rock-salt SrS (space group Fm-3m) / AM05 / volume: 26.9 Å³ per atom [experimental value: volume = 27.14 Å³/atom (diffraction)]
Sn₂SiGeO₈ (space group I4̄, No. 82) / DFT (PBE) / volume: 10.5 Å³ per atom
Zn2SeTe (space group P3m1) / Stillinger-Weber (force field) / volume: 25.6 Å³ per atom
MgSnN₂ (space group R3m, No. 160) / DFT-LDA / volume: 13.7 Å³ per atom
Zr₃Al (space group Pm3̄m, No. 221) / EAM (force field) / volume: 22.4 Å³ per atom [experimental value: volume = 21.18 Å³/atom (diffraction)]
Co3NiGe2 (space group Pm) / r2SCAN meta-GGA / volume: 11.4 Å³ per atom
In₃Sb₃SeTe₅S₃ (space group Cm, No. 8) / PBE+D3(BJ) / volume: 27.5 Å³ per atom
Ga5As2Sb3 (space group Imm2) / r2SCAN meta-GGA / volume: 26.3 Å³ per atom
BaSrTiSnO₆ (space group I4̄, No. 82) / DFT (PBE) / volume: 13.5 Å³ per atom
In₂Al₅Ga (space group Fmmm, No. 69) / DFT (PBE) / volume: 19.7 Å³ per atom
Ag₃ClF₂ (space group I4/mmm, No. 139) / PET-MAD-S 1.6 (machine-learned potential) / volume: 17.3 Å³ per atom
Sn₂CGe (space group R3m, No. 160) / DFT-LDA / volume: 21.1 Å³ per atom
Ca2N (space group R-3m) / DFT (PBEsol) / volume: 23.2 Å³ per atom [experimental value: volume = 24.02 Å³/atom (298 K, diffraction)]
1T-VTe₂ (space group P3̄m1, No. 164) / r2SCAN+D3(BJ) / volume: 25.6 Å³ per atom [experimental value: VTe2 (C2/m): volume = 24.47 Å³/atom (diffraction)]
CdMgZn₂S₂Se₂ (space group P2, No. 3) / DFT (PBEsol) / volume: 23.0 Å³ per atom
BiSbI₆ (space group R3, No. 146) / PET-OMat-S+D3(BJ) (machine-learned potential) / volume: 41.2 Å³ per atom
LiTa₂S₄ (space group P3̄m1, No. 164) / PBE+D3(BJ) / volume: 16.5 Å³ per atom
HfZrO₄ (space group Pc, No. 7) / DFT (PBE) / volume: 11.8 Å³ per atom
HfMoC (space group P3m1, No. 156) / DFT (PBE) / volume: 14.2 Å³ per atom
As₂S₃ (space group P2₁/c, No. 14) / PBE+D3(BJ) / volume: 21.8 Å³ per atom [experimental value: volume = 23.38 Å³/atom (diffraction)]
GeSi₃ (space group P2/m, No. 10) / GFN1-xTB (tight binding) / volume: 22.6 Å³ per atom
ZnO (space group F4̄3m, No. 216) / PET-OMAD-S+D3(BJ) (machine-learned potential) / volume: 11.6 Å³ per atom [experimental value: ZnO (P63mc): volume = 11.90 Å³/atom (293 K, diffraction)]
InGaS₂ (space group P3̄m1, No. 164) / r2SCAN+D3(BJ) / volume: 23.9 Å³ per atom
wurtzite InP / DFT (PBE) / volume: 26.4 Å³ per atom [experimental value: InP (F-43m): volume = 25.41 Å³/atom (diffraction)]
C54-TiSi₂ / PET-OMat-S (machine-learned potential) / volume: 14.1 Å³ per atom [experimental value: volume = 14.14 Å³/atom (diffraction)]
InGaN2 (space group P-4m2) / PET-MAD-S 1.6 (machine-learned potential) / volume: 13.4 Å³ per atom
TiGe₂O₆ (space group C2, No. 5) / PBEsol+U / volume: 15.2 Å³ per atom
AlB2-type ZrB2 (space group P6/mmm) / PET-MAD-S 1.6 (machine-learned potential) / volume: 10.3 Å³ per atom [experimental value: volume = 10.18 Å³/atom (diffraction)]
diamond cubic Si (space group Fd3̄m, No. 227) / DFT (PBEsol) / volume: 20.0 Å³ per atom [experimental value: volume = 20.02 Å³/atom (300 K, diffraction)]
4H-CdI₂ (space group P6₃mc, No. 186) / DFT-LDA / volume: 33.4 Å³ per atom [experimental value: CdI2 (P3m1): volume = 35.45 Å³/atom (diffraction)]
zinc-blende SiGe / DFT (PBEsol) / volume: 21.5 Å³ per atom
MgZnTe₂ (space group Pmc2₁, No. 26) / DFT (PBE) / volume: 32.0 Å³ per atom